First-principles data

When ZnSnAs2 (I-42d) is measured, the volume is 25.04 Å³/atom (diffraction). With DFT (PBE), we obtain for chalcopyrite ZnSnAs2 (I-42d) a V/N of 26.2 A^3/atom.

Calculations on FeCoPtNi (Pmmm) with MACE-MPA-0 (machine-learned potential) yield a V/N of 12.6 A^3/atom.

Experimentally, Tl2Ba2CuO6 (Cmce) has a volume of 15.87 Å³/atom (diffraction). With DFT (PBE), we obtain for Tl2Ba2CuO6 (I4/mmm) a V/N of 16.5 A^3/atom.

With PET-MAD-S 1.6 (machine-learned potential), we obtain for YScInN3 (C2/m) a V/N of 12.9 A^3/atom.

With DFT-LDA, we obtain for Al2As3Ga (Imm2) (pressure: 3 GPa) a V/N of 21.6 A^3/atom.

With r²SCAN+D3(BJ), we obtain for GaInSe2 (P-6m2) (under biaxial strain of -1.6% in the (0001) plane) a V/N of 26.4 A^3/atom.

With PET-OMat-S+D3(BJ) (machine-learned potential), we obtain for gamma-indium monoselenide a V/N of 29.3 A^3/atom.

In experiments on Au (Fm-3m), the volume is 16.96 Å³/atom (diffraction). Calculations on Au (Fm-3m) with r2SCAN meta-GGA yield a V/N of 17.6 A^3/atom.

Calculations on CoP2Zr (P4/nmm) with DFT (PBEsol) yield a V/N of 13.9 A^3/atom.

Calculations on AsIn2Sb (P-4m2) with PET-OMat-S (machine-learned potential) yield a V/N of 33.0 A^3/atom.

Calculations on GeSi3O8 (P3) with rigid-ion Morse (force field) yield a V/N of 17.6 A^3/atom.

With DFT (PBE), we obtain for BiGaGeS4 (I-4m2) (pressure: 1 GPa) a V/N of 22.0 A^3/atom.

Calculations on MgS4Zn3 (Pmc21) with SevenNet-l3i5+D3(BJ) (machine-learned potential) yield a V/N of 20.2 A^3/atom.

Calculations on AlGa4P5 (R3m) with DFT (PBE) yield a V/N of 20.9 A^3/atom.

Calculations on Fe3Mn (Pm-3m) (under biaxial strain of +1.5% in the (001) plane) with MACE-MPA-0 (machine-learned potential) yield a V/N of 11.2 A^3/atom.

Calculations on S3SeW2 (Cm) with PBE+D3(BJ) yield a V/N of 18.0 A^3/atom.

Calculations on Ga2Al3P3As2 (Cm) (-3% biaxial strain in the (100) plane) with DFT-LDA yield a V/N of 20.0 A^3/atom.

With PBE+D3, we obtain for LiAuO (I4/mmm) a V/N of 13.3 A^3/atom.

With r2SCAN meta-GGA, we obtain for Sc3GaAl2N6 (Amm2) a V/N of 11.9 A^3/atom.

Calculations on MoW3 (R-3m) with MACE-MPA-0 (machine-learned potential) yield a V/N of 15.9 A^3/atom.

In the lab, Ba2CuO6W (I4/m) shows a volume of 13.37 Å³/atom (diffraction). With DFT (PBEsol), we obtain for Ba2CuO6W (I4/m) a V/N of 13.2 A^3/atom.

When AuZn3 (Pm-3n) is measured, the volume is 15.43 Å³/atom (diffraction). Calculations on AuZn3 (Pm-3m) with DFT (PBEsol) yield a V/N of 14.6 A^3/atom.

With SevenNet-0 (machine-learned potential), we obtain for O9Pb3Ti2Zr (Cmm2) a V/N of 14.2 A^3/atom.

With PBE+U, we obtain for B2CrO6Pt (R-3) a V/N of 9.6 A^3/atom.